Calculated properties

Sc₂In₂P₃F₃ (space group C2, No. 5) was studied in mTASK, where its theoretical bandgap energy equals 1.4 eV.

sodium aluminum arsenide (NaAlAs) (space group C2/m, No. 12) was studied in LDA, where its atomic volume equals 21 Å^3/atom.

Within r²SCAN, Cs2LiRhF6 (space group P-3m1) (+1% uniaxial strain along [11-20]) is found to have an atomic volume of 17 Å^3/atom.

Bi₂Al₃P₃S₃ (space group Pmm2, No. 25) was studied in GGA-PBEsol, where its formation enthalpy equals -0.3 eV/atom.

Within GFN1-xTB (tight binding), ruthenium oxide (RuO₂) (space group P4₂/mnm, No. 136) (biaxially strained by +1% in the (110) plane) is found to have a strain energy per atom of 2.137 meV atom⁻¹ and an average of the two in-plane principal stresses (tension taken as positive) of 3.190 GPa.

MnCoGe (space group P-62m) was studied in LDA, where its electronic DOS in a window of about ±0.2 eV centered on the Fermi energy equals 0.769 states/eV per atom, its spin polarization near the Fermi level equals -24.00 % and its maximum spin magnetic moment on a single atom equals 2.889 μB. In experiments on MnCoGe (hexagonal Ni2In-type, P63/mmc), the ordered moment is 2.4 μB (for Mn, NMR).

Within r2SCAN+D3(BJ), Bi₂In₂Sb₂Te₉ (space group C2/m, No. 12) is found to have a formation enthalpy of -0.3 eV/atom.

Mg2Cd3S4Se (space group Imm2) was studied in r²SCAN, where its formation enthalpy equals -1.1 eV/atom.

intermetallic CaMg₆La (space group P6̄m2, No. 187) was studied in BEEF-vdW, where its lowest Γ-point phonon frequency excluding acoustic modes (imaginary reported as negative) equals 43.88 cm-1.

zirconium cobalt arsenide (Zr₂CoAs₂) (space group P6₃/mmc, No. 194) was studied in GGA-PBEsol, where its electronic DOS in a window of about ±0.2 eV centered on the Fermi energy equals 0.514 states/eV per atom, its arithmetic mean of the Voigt and Reuss shear moduli equals 72.08 GPa, its Young's modulus (Voigt–Reuss–Hill average) equals 186.6 GPa, its stiffness matrix element C11 equals 265.0 GPa, its stiffness matrix element C12 equals 130.1 GPa and its stiffness matrix element C13 equals 115.7 GPa.

Within WC, L12 Fe₃Pt is found to have an electronic DOS in a window of about ±0.2 eV centered on the Fermi energy of 1.185 states/eV per atom, an avg. Fermi velocity vF of 2.915 10⁵ m/s, a spin polarization near the Fermi level of -31.89 % and a maximum spin magnetic moment on a single atom of 2.580 μB. Experiment gives it an ordered moment of 2.7 μB (ordered fcc, for Fe).

Within MACE-MPA-0 (machine-learned potential), Hf3O5 (space group C2/c) (remark: without LO-TO splitting) is found to have a highest Γ-point phonon frequency of 490 cm-1.

Within SCAN, MgSrCaFeO6 (space group F-43m) is found to have an electronic DOS in a window of about ±0.2 eV centered on the Fermi energy of 0.306 states/eV per atom, a spin polarization near the Fermi level of -99.93 % and a maximum spin magnetic moment on a single atom of 2.342 μB.

Within GGA-PBEsol, intermetallic VPdAu (space group Pmmm, No. 47) is found to have an atomic volume of 15 Å^3/atom.

Within OFR2, lead tin mercury telluride (Pb₃SnHgTe₅) (space group R3m, No. 160) (remark: doubtful: the gap is so narrow that the bands may be crossed or inverted) is found to have a theoretical min. direct gap of 0.463 eV.

Within DSH, magnesium cadmium zinc telluride (MgCd₃Zn₂Te₆) (space group P3m1, No. 156) is found to have a theoretical min. direct gap of 2.099 eV.

Cd6S2Se3Te (space group Cm) (-0.8% biaxial strain in the (001) plane) was studied in LDA, where its theoretical bandgap energy equals 0.2 eV.

intermetallic MgSc₂Rh (space group P4/mmm, No. 123) was studied in SCAN (remark: doubtful), where its electronic DOS in a window of about ±0.2 eV centered on the Fermi energy equals 0.723 states/eV per atom and its avg. Fermi velocity vF equals 3.190 10⁵ m/s.

Within v2-sregTM, Cr₂GeN (space group P6₃/mmc, No. 194) is found to have a net spin moment of 1.1 μ_B/atom.

Within HISS, sodium lithium tantalum oxide (NaLiTa₂O₆) (space group R3, No. 146) (ordered, space group R3, 46% unlike pairs) (remark: doubtful: it includes the strain energy of another functional's geometry) is found to have an energy measured from that of the R3 ordering with an unlike-pair fraction of 100% of 35.67 meV atom⁻¹.

Within GGA-PBEsol, Li₆PO₅Br (space group F4̄3m, No. 216) (biaxially strained by +0.5% in the (001) plane) (remark: doubtful) is found to have a directionally averaged hole effective mass (harmonic mean) of 2.418 m_e.

strontium magnesium cadmium silicide (SrMgCdSi₂) (space group P4₂/mmc, No. 131) was studied in GGA-PBEsol, where its formation enthalpy equals -0.3 eV/atom.

In₅BP₂As₄ (space group P4mm, No. 99) was studied in TM, where its theoretical bandgap energy equals 0.0 eV.

UO₂Br (space group Cmcm, No. 63) (+2.4% strain applied along the [100] axis) was studied in r2SCAN+D3(BJ), where its net spin moment equals 0.2 μ_B/atom.